{"formula": "TaFeP", "sg": "Pnma", "xc": "r²SCAN", "frequency of the highest optical mode at q = 0 neglecting LO–TO splitting [cm-1]": 437, "wavenumber of the softest optical phonon [cm-1]": 114, "root-mean-square vibrational frequency [cm-1]": 286}
{"formula": "monoclinic Ba(N3)Cl", "sg": "P21/m", "xc": "r²SCAN", "frequency of the highest optical mode at q = 0 neglecting LO–TO splitting [cm-1]": 2142, "Raman shift of the strongest line from 120 to 400 cm⁻¹ [cm-1]": 201, "Raman scattering efficiency of the strongest peak in the 120–400 cm⁻¹ range [10⁻⁹ per cm and steradian]": 275.7, "combined scattering efficiency of all Raman peaks from 120 to 400 cm⁻¹ (longitudinal optical phonons omitted) [10⁻⁹ per cm and steradian]": 646.8, "integrated intensity of the strongest Raman peak between 120 and 400 cm⁻¹ relative to the whole spectrum [%]": 35}
{"formula": "orthorhombic Sr3Hf2(CN2)7", "sg": "C2221", "xc": "r²SCAN", "frequency of the highest optical mode at q = 0 neglecting LO–TO splitting [cm-1]": 2253, "ν of the strongest IR band within 1800–2500 cm⁻¹ [cm-1]": 2076, "strength of the most intense infrared absorption line from 1800 to 2500 cm⁻¹, normalised to the whole-spectrum total [%]": 37, "band strength A of the most intense infrared absorption within 1800–2500 cm⁻¹ [km/mol per formula unit]": 17920, "volume-normalised total infrared band strength in the range 1800–2500 cm⁻¹ [km/mol per Å³]": 89.96}
{"formula": "tetragonal La2RhIn8", "sg": "P4/mmm", "xc": "r²SCAN", "frequency of the highest optical mode at q = 0 neglecting LO–TO splitting [cm-1]": 174, "wavenumber of the softest optical phonon [cm-1]": 50, "frequency ω for in-phase motion of lanthanum and its periodic copies [cm-1]": 119}
{"formula": "trigonal KLi3P", "sg": "P-3m1", "xc": "r²SCAN", "frequency of the highest optical mode at q = 0 neglecting LO–TO splitting [cm-1]": 476, "wavenumber of the softest optical phonon [cm-1]": 35, "frequency ω for in-phase motion of potassium and its periodic copies [cm-1]": 44}
{"formula": "orthorhombic Na2Au8InAl7", "sg": "I222", "xc": "r²SCAN", "frequency of the highest optical mode at q = 0 neglecting LO–TO splitting [cm-1]": 408, "wavenumber of the softest optical phonon [cm-1]": 17, "frequency ω for in-phase motion of sodium and its periodic copies [cm-1]": 80}
{"formula": "orthorhombic Na2SiO3", "sg": "Cmc21", "xc": "r²SCAN", "frequency of the highest optical mode at q = 0 neglecting LO–TO splitting [cm-1]": 1022, "position of the strongest Raman peak above 50 cm⁻¹ [cm-1]": 970, "scattering efficiency S of the strongest band at Raman shifts above 50 cm⁻¹ [10⁻⁹ per cm and steradian]": 18.8, "total Raman scattering efficiency above 50 cm⁻¹ (excluding LO modes) [10⁻⁹ per cm and steradian]": 47.8, "integrated intensity of the strongest Raman peak relative to the total above 50 cm⁻¹ (LO modes excluded) [%]": 39}
{"formula": "tetragonal Hg2Sn3F14", "sg": "I4/m", "xc": "r²SCAN", "frequency of the highest optical mode at q = 0 neglecting LO–TO splitting [cm-1]": 616, "Raman shift of the strongest line from 120 to 400 cm⁻¹ [cm-1]": 188, "Raman scattering efficiency of the strongest peak in the 120–400 cm⁻¹ range [10⁻⁹ per cm and steradian]": 116.4, "combined scattering efficiency of all Raman peaks from 120 to 400 cm⁻¹ (longitudinal optical phonons omitted) [10⁻⁹ per cm and steradian]": 263.9, "integrated intensity of the strongest Raman peak between 120 and 400 cm⁻¹ relative to the whole spectrum [%]": 13}
{"formula": "tetragonal ScCoGa5", "sg": "P4/mmm", "xc": "r²SCAN", "frequency of the highest optical mode at q = 0 neglecting LO–TO splitting [cm-1]": 283, "wavenumber of the softest optical phonon [cm-1]": 99, "frequency ω for in-phase motion of scandium and its periodic copies [cm-1]": 223}
{"formula": "LaZn2Al2", "sg": "I4/mmm", "xc": "r²SCAN", "frequency of the highest optical mode at q = 0 neglecting LO–TO splitting [cm-1]": 266, "wavenumber of the softest optical phonon [cm-1]": 88, "frequency ω for in-phase motion of lanthanum and its periodic copies [cm-1]": 92}
{"formula": "perovskite RbCaH3", "xc": "r²SCAN", "frequency of the highest optical mode at q = 0 neglecting LO–TO splitting [cm-1]": 1125, "wavenumber of the softest optical phonon [cm-1]": 106, "frequency ω for in-phase motion of hydrogen and its periodic copies [cm-1]": 737}
{"formula": "monoclinic Ta2MoH2", "sg": "C2/m", "xc": "r²SCAN", "frequency of the highest optical mode at q = 0 neglecting LO–TO splitting [cm-1]": 1498, "wavenumber of the softest optical phonon [cm-1]": 120, "frequency ω for in-phase motion of hydrogen and its periodic copies [cm-1]": 1285}
{"formula": "cubic K2Pb2O3", "sg": "I213", "xc": "r²SCAN", "frequency of the highest optical mode at q = 0 neglecting LO–TO splitting [cm-1]": 570, "wavenumber of the most intense infrared absorption band [cm-1]": 434, "fraction of the total IR intensity in the strongest line [%]": 56, "integrated intensity of the strongest infrared band [km/mol per formula unit]": 2858, "volume-normalised total infrared band strength [km/mol per Å³]": 33.99}
{"formula": "LuCu3Ga2", "sg": "Cmmm", "xc": "r²SCAN", "frequency of the highest optical mode at q = 0 neglecting LO–TO splitting [cm-1]": 292, "wavenumber of the softest optical phonon [cm-1]": 74, "frequency ω for in-phase motion of lutetium and its periodic copies [cm-1]": 94}
{"formula": "antifluorite Li2Te", "xc": "r²SCAN+rVV10", "frequency of the highest optical mode at q = 0 neglecting LO–TO splitting [cm-1]": 307, "Raman shift of the strongest line from 120 to 400 cm⁻¹ [cm-1]": 307, "Raman scattering efficiency of the strongest peak in the 120–400 cm⁻¹ range [10⁻⁹ per cm and steradian]": 53.3, "combined scattering efficiency of all Raman peaks from 120 to 400 cm⁻¹ (longitudinal optical phonons omitted) [10⁻⁹ per cm and steradian]": 53.3, "integrated intensity of the strongest Raman peak between 120 and 400 cm⁻¹ relative to the whole spectrum [%]": 100}
{"formula": "tetragonal LaNbO4", "sg": "I41/amd", "xc": "r²SCAN", "frequency of the highest optical mode at q = 0 neglecting LO–TO splitting [cm-1]": 876, "Raman shift of the strongest line from 700 to 1400 cm⁻¹ [cm-1]": 876, "Raman scattering efficiency of the strongest peak in the 700–1400 cm⁻¹ range [10⁻⁹ per cm and steradian]": 186.9, "combined scattering efficiency of all Raman peaks from 700 to 1400 cm⁻¹ (longitudinal optical phonons omitted) [10⁻⁹ per cm and steradian]": 315.0, "integrated intensity of the strongest Raman peak between 700 and 1400 cm⁻¹ relative to the whole spectrum [%]": 23, "experimental value": "LaNbO4 (monoclinic fergusonite, C2/c): highest zone-centre phonon = 803.4 cm⁻¹ (powder, 300 K, Raman spectroscopy)"}
{"formula": "defect chalcopyrite CdGa2S4", "xc": "r²SCAN", "frequency of the highest optical mode at q = 0 neglecting LO–TO splitting [cm-1]": 363, "Raman shift of the strongest line from 120 to 400 cm⁻¹ [cm-1]": 215, "Raman scattering efficiency of the strongest peak in the 120–400 cm⁻¹ range [10⁻⁹ per cm and steradian]": 1053.9, "combined scattering efficiency of all Raman peaks from 120 to 400 cm⁻¹ (longitudinal optical phonons omitted) [10⁻⁹ per cm and steradian]": 1410.2, "integrated intensity of the strongest Raman peak between 120 and 400 cm⁻¹ relative to the whole spectrum [%]": 65, "experimental value": "highest zone-centre phonon = 367 cm⁻¹ (infrared reflectivity)"}
{"formula": "rhombohedral Li4Al2Si", "sg": "R-3m", "xc": "r²SCAN", "frequency of the highest optical mode at q = 0 neglecting LO–TO splitting [cm-1]": 422, "wavenumber of the softest optical phonon [cm-1]": 79, "root-mean-square vibrational frequency [cm-1]": 291}
{"formula": "cubic Rb2PdF6", "sg": "Fm-3m", "xc": "r²SCAN", "frequency of the highest optical mode at q = 0 neglecting LO–TO splitting [cm-1]": 596, "wavenumber of the most intense infrared absorption band [cm-1]": 596, "fraction of the total IR intensity in the strongest line [%]": 77, "integrated intensity of the strongest infrared band [km/mol per formula unit]": 789, "volume-normalised total infrared band strength [km/mol per Å³]": 6.60}
{"formula": "cubic Pd3AgH", "sg": "Pm-3m", "xc": "r²SCAN", "frequency of the highest optical mode at q = 0 neglecting LO–TO splitting [cm-1]": 303, "wavenumber of the softest optical phonon [cm-1]": 128, "partial-Hessian vibrational wavenumber of H (other atoms frozen) [cm-1]": 283}
{"formula": "cubic IrP2", "sg": "Pa-3", "xc": "r²SCAN", "frequency of the highest optical mode at q = 0 neglecting LO–TO splitting [cm-1]": 460, "wavenumber of the softest optical phonon [cm-1]": 45, "root-mean-square vibrational frequency [cm-1]": 255}
{"formula": "rhombohedral Al(H2PO2)3", "sg": "R-3", "xc": "r²SCAN", "frequency of the highest optical mode at q = 0 neglecting LO–TO splitting [cm-1]": 2500, "Raman shift of the strongest line from 700 to 1400 cm⁻¹ [cm-1]": 1119, "Raman scattering efficiency of the strongest peak in the 700–1400 cm⁻¹ range [10⁻⁹ per cm and steradian]": 71.3, "combined scattering efficiency of all Raman peaks from 700 to 1400 cm⁻¹ (longitudinal optical phonons omitted) [10⁻⁹ per cm and steradian]": 176.6, "integrated intensity of the strongest Raman peak between 700 and 1400 cm⁻¹ relative to the whole spectrum [%]": 12}
{"formula": "hexagonal LaNi2H4", "sg": "P6/mmm", "xc": "r²SCAN", "frequency of the highest optical mode at q = 0 neglecting LO–TO splitting [cm-1]": 1781, "wavenumber of the softest optical phonon [cm-1]": -95}
{"formula": "rhombohedral BiInF6", "sg": "R-3", "xc": "r²SCAN+rVV10", "frequency of the highest optical mode at q = 0 neglecting LO–TO splitting [cm-1]": 547, "Raman shift of the strongest line from 120 to 400 cm⁻¹ [cm-1]": 254, "Raman scattering efficiency of the strongest peak in the 120–400 cm⁻¹ range [10⁻⁹ per cm and steradian]": 51.7, "combined scattering efficiency of all Raman peaks from 120 to 400 cm⁻¹ (longitudinal optical phonons omitted) [10⁻⁹ per cm and steradian]": 67.6, "integrated intensity of the strongest Raman peak between 120 and 400 cm⁻¹ relative to the whole spectrum [%]": 55}